Ca3Sb2I6 (space group R-3m) / DFT (r2SCAN) (remark: or more) / largest principal value of the conduction-band effective mass tensor 50 m₀ / largest principal effective mass of holes 50 m₀
Zn4Al4Mo3O16 (space group P63mc) / an independent-particle absorption spectrum (r²SCAN, shifted to HSE06's gap) / optical anisotropy Δn (589 nm) 0.274 / real part of the complex refractive index at 589 nm 2.34
CaRhN (space group P42/mmc) / derived from r²SCAN and from Eliashberg theory (on PBEsol's linear response) / μ₀H_c(0 K) 24 mT
Ag2ZnGeS4 (space group Pmn21) / DFT (r2SCAN) / high-frequency dielectric constant 6.37
LiHg2Zn (space group Cmcm) / DFT (r2SCAN) / ρ_calc 10.76 g cm⁻³ / energy relative to the most stable decomposition products 43 meV per atom / E_coh per atom 1.16 eV per atom / density of states at the Fermi level 0.26 per eV per atom
chalcopyrite CdSnP2 (space group I-42d) / a calculation of effective masses (r²SCAN on HSE06+D3's structure, without spin-orbit coupling) / avg. m_h* 0.39 m₀ / electron density-of-states effective mass 0.09 m₀ / minimum directional electron effective mass 0.09 m₀ / largest principal value of the conduction-band effective mass tensor 0.10 m₀ / vertical energy gap from the conduction band edge to the next band up 0.72 eV / hole DOS mass 0.45 m₀ [experiment: electron mass = 0.036 m_e (chalcopyrite, 300 K)]
K3VO(CO3)(O2)2 (space group Cm) / DFT (r2SCAN) / mean atomic volume 14.8 Å^3/atom [experiment: volume = 15.14 Å³/atom (296 K, diffraction)]
TlHClF (space group Ima2) / DFT (r2SCAN) / max. k_t² 16.7 % / e_33,max 0.57 C m⁻² / hydrostatic piezoelectric coefficient d_h 32.8 pC/N / minimum principal piezoelectric strain coefficient for a field along the polar axis 3.9 pC/N
CsCdBi (space group P63/mmc) / HSE06 with spin-orbit coupling / E_g (HSE06+SOC) 0.48 eV / HSE06 topological band gap 0.48 eV
RaZrO3 (space group Pm-3m) / the Bethe-Salpeter equation (on r²SCAN's bands) / BSE binding energy of the lowest singlet exciton 0.353 eV / E(first bright exciton) − E(S_1) 22 meV / total oscillator strength of the first bright excitonic transition 2.52 per nm³ / energy of the lowest singlet exciton relative to the lowest triplet 20.2 meV
Ca4Bi2Te3I2 (space group P-3m1) / optB86b-vdW / ρ_calc 5.17 g cm⁻³ / energy relative to the most stable decomposition products 31 meV per atom
RbNbO3 (space group R3m) / PBEsol, static, by perturbation theory / powder d_eff in the static limit 22.58 pm/V / static SHG d_max (parallel polarizations) 29.34 pm/V
BaZnSbF (space group P4/nmm) / r²SCAN+rVV10 / ρ_calc 6.02 g cm⁻³ / energy relative to the most stable decomposition products -27 meV per atom / E_coh per atom 3.93 eV per atom
NaCaCu2O4 (space group Amm2) / r²SCAN, from the Fermi surface / average unscreened plasma frequency 2.99 eV
AgP8I (space group P-1) / DFT (r2SCAN) / electron density-of-states effective mass 0.52 m₀ / minimum directional electron effective mass 0.24 m₀ / largest principal value of the conduction-band effective mass tensor 1.46 m₀ / vertical energy gap from the conduction band edge to the next band up 0.42 eV / hole DOS mass 2.38 m₀ / effective hole mass m_h* along the direction of smallest mass 0.20 m₀
KTe2O6 (space group C2/m) / DFT (r2SCAN) / heavier-carrier mean m* 5.49 m₀ / electron–hole mass asymmetry (larger mean mass divided by smaller) 4.50
MgSe2O5 (magnesium diselenite) (space group Pbcn) / hybrid DFT (HSE06) / computed VBM–CBM gap 4.48 eV
TaPt3 (space group Pmma) / r²SCAN, from the Fermi surface / average unscreened plasma frequency 2.91 eV
MnPd2Zn (space group I4/mmm) / DFT (r2SCAN) / mean atomic volume 14.3 Å^3/atom
LuPdAs (space group Pnma) / a learned potential, quasi-harmonic to first order, on a structure that the potential relaxed and DFT didn't / α_c (300 K, MLIP) 11.3 10⁻⁶/K
NaTl2ScF6 (space group Fm-3m) / DFT (r2SCAN) / high-frequency dielectric constant 2.88 / min. optical phonon freq. 41 1/cm / maximum phonon frequency ω_max 529 1/cm
half-Heusler HfIrAs (space group F-43m) / DFT (r2SCAN) / mean atomic volume 18.9 Å^3/atom
Li2PdAg2 (space group R-3m) / DFT (r2SCAN) / electrical resistivity due to phonon scattering at room temperature in the direction of highest conductivity, calculated with r²SCAN 2.60 μΩ·cm / ratio of the largest to the smallest principal resistivity calculated with r2SCAN 6.17 / ρ_ph(77 K) from Ziman's formula with r2SCAN 0.62 μΩ·cm / temperature coefficient of the phonon-limited resistivity at room temperature in r2SCAN 0.367 % per K / electron transport lifetime τ_tr at room temperature (Drude model, r2SCAN) 27.3 fs / ħω_p (r²SCAN) 7.04 eV
aurostibite (gold diantimonide) / DFT (r2SCAN) / spectral width of the hyperbolic region 0.00 eV / chroma 2 / lightness L* 83 / colour coordinate a* 1 / b* -2 / minimum plasma energy over polarizations 4.87 eV
BaAlGe (space group P63/mmc) / DFT (r2SCAN) / ΔH_f -0.58 eV per atom
YbCd2Sn (space group P4/mmm) / BEEF-vdW / magnetization M 0.00 μB per atom
CaTl2Bi (space group Fm-3m), wavelength: 300, thickness: 10 / PBEsol, from the optical spectrum / free-carrier plasma energy 5.60 eV
NaAsS2 (space group Pm) / DD-RSH-CAM with spin-orbit coupling / computed DD-RSH-CAM direct–fundamental gap difference E_g,dir − E_g 0.00 eV
La3Ac3B2N7 (space group Cm) / r²SCAN+rVV10 / square root of the Fermi-surface average of v_F² 4.01 10⁵ m/s / ħω_p (minimum over directions) 0.47 eV / resistivity–MFP product 105.9 10⁻¹⁶ Ω m² / resistivity times electron mean free path along the axis where the product is smallest 42.5 10⁻¹⁶ Ω m² / resistivity scaling figure of merit ρ_0 × λ (worst axis) 731.8 10⁻¹⁶ Ω m² / plasma frequency ratio (largest/intermediate) 2.8
Ge2Sb2Se3S2 (space group P-3m1) / evGW0 from r²SCAN / evGW0 direct band gap 0.92 eV
Na5SnSb (space group R3m) / DFT (PBE) / magnetization M 0.00 μB per atom
grumiplucite (Bi2HgS4) (space group C2/m) / r²SCAN+rVV10 / mean atomic volume 25.4 Å^3/atom [experiment: volume = 25.32 Å³/atom (diffraction)]